Computed values

Nb1 Sc1 Se8 Sr4 in C2/m, no. 12 / MACE-MPA-0 (machine-learned potential) / cell volume per atom: 29.4 A^3/atom
C6 Nb5 Ta1 in R32, no. 155, at 3 GPa / PBE / cell volume per atom: 11.5 A^3/atom
Cd1 Fe2 Sn3 V10 in Pmmm, no. 47 / PBE / cell volume per atom: 14.9 A^3/atom
LiSc in Pm-3m / PET-MAD-S 1.6 (machine-learned potential) / cell volume per atom: 21.2 A^3/atom
4H-SiC in P63mc, no. 186, +3% biaxial strain in the (0001) plane / PBE / cell volume per atom: 11.1 A^3/atom [observed: unstrained SiC (R3m): volume = 10.35 Å³/atom (diffraction)]
O6 Sn1 Sr2 Ti1 in P4/mmm, no. 123 / LDA / cell volume per atom: 12.3 A^3/atom
Cd2 Hg1 S5 Zn2 in R3m, no. 160 / PBEsol / cell volume per atom: 22.9 A^3/atom
As1 In2 P2 Sc1 in P-6m2, no. 187 / PBE+D3(BJ) / cell volume per atom: 27.0 A^3/atom
Ru1 S1 Sb1 in P21/c, no. 14, -0.75% uniaxial strain along [010] / PET-MAD-S 1.6 (machine-learned potential) / cell volume per atom: 18.4 A^3/atom
O1 S1 Ta1 in Pmn21, no. 31, at 6 GPa / LDA / cell volume per atom: 14.3 A^3/atom
D023 ZrAl3 / TPSS / cell volume per atom: 17.2 A^3/atom [observed: volume = 17.26 Å³/atom (diffraction)]
Al2 S3 in R-3c, no. 167 / PET-OMAD-S (machine-learned potential) / cell volume per atom: 17.1 A^3/atom